DFT results

Zr2FeIr [P4/mmm]
functional: r2SCAN meta-GGA
volume: 17.1 A^3/atom

YRh2In [P4/mmm]
functional: r2SCAN meta-GGA
volume: 18.1 A^3/atom

RuRh4In5 [P4/mmm, #123]
functional: r2SCAN meta-GGA
volume: 16.4 A^3/atom

Cs4Fe2O5 [C2/c]
functional: r2SCAN+U
volume: 22.6 A^3/atom

Y3Ti4O12 [Pnma]
functional: r2SCAN+U
volume: 11.5 A^3/atom

KNpS2 [R-3m, #166]
functional: r2SCAN+rVV10
volume: 27.1 A^3/atom

Mg2P2Se6 [R-3, #148]
functional: r2SCAN+rVV10
volume: 23.9 A^3/atom
experimental value: volume = 23.91 Å³/atom (diffraction)

KBa2P5 [Cmc21]
functional: r2SCAN+rVV10
volume: 26.9 A^3/atom

Li3Sc2VO6 [P-1, #2]
functional: r2SCAN+U
volume: 9.8 A^3/atom

NiPdS4 [C2/c, #15]
functional: r2SCAN+rVV10
volume: 18.3 A^3/atom

Tl3Re2OBr10 [I4/mmm, #139]
functional: r2SCAN+rVV10
volume: 29.8 A^3/atom

Tl3AtCl2 [C2/c]
functional: r2SCAN+rVV10
volume: 36.1 A^3/atom

ScVN2 [P63/mmc, #194]
functional: r2SCAN meta-GGA
volume: 9.7 A^3/atom

SrAl2SiO6 [C2/c, #15]
functional: r2SCAN meta-GGA
volume: 13.1 A^3/atom

U6Fe16Si7C [Fm-3m]
functional: r2SCAN meta-GGA
volume: 14.1 A^3/atom

EuPd2Ge [Pnma]
functional: r2SCAN meta-GGA
volume: 19.3 A^3/atom